Calculated properties

orthorhombic Sr₂MoO₄ (Immm, No. 71); r2SCAN+U; volume: 14.3 Å³ per atom
ScAlCO (P63mc); DFT-r2SCAN; volume: 11.6 Å³ per atom; vs measured: ScAlCO (R-3m): volume = 11.55 Å³/atom (293 K, diffraction)
orthorhombic BaGa₂O₄ (Cmc2₁, No. 36); DFT-r2SCAN; volume: 15.3 Å³ per atom
monoclinic Ga₂CrMoO₆ (C2/c, No. 15); r2SCAN+U; volume: 11.3 Å³ per atom
SrGeF6 (R-3); DFT-r2SCAN; volume: 15.0 Å³ per atom
orthorhombic CsYZnTe₃ (Cmcm, No. 63); r2SCAN+rVV10; volume: 35.6 Å³ per atom; vs measured: volume = 35.46 Å³/atom (153 K, diffraction)
NiSiF6 (R-3); r2SCAN+U; volume: 10.8 Å³ per atom
rhombohedral NaBO₂ (R-3c, No. 167); DFT-r2SCAN; volume: 10.7 Å³ per atom; vs measured: volume = 11.08 Å³/atom (diffraction)
ZnGeAsP (Cc); DFT-r2SCAN; volume: 21.2 Å³ per atom
hexagonal LiMg₄Ru₂H₁₃ (P6₃/mmc, No. 194); DFT-r2SCAN; volume: 8.6 Å³ per atom
monoclinic GdTa₃O₉ (C2/m, No. 12); DFT-r2SCAN; volume: 11.7 Å³ per atom
monoclinic CaVSi₂O₆ (C2/c, No. 15); r2SCAN+U; volume: 11.3 Å³ per atom
cubic HfGeF₆ (Fm-3m, No. 225); DFT-r2SCAN; volume: 19.1 Å³ per atom
tetragonal LaCu₄P₃ (P4/nmm, No. 129); DFT-r2SCAN; volume: 15.4 Å³ per atom; vs measured: volume = 15.40 Å³/atom (90 K, diffraction)
trigonal YbCrTeO₆ (P-31c, No. 163); r2SCAN+U; volume: 12.0 Å³ per atom
B2 RuAl (Pm-3m); DFT-r2SCAN; volume: 13.3 Å³ per atom; vs measured: volume = 13.39 Å³/atom (diffraction)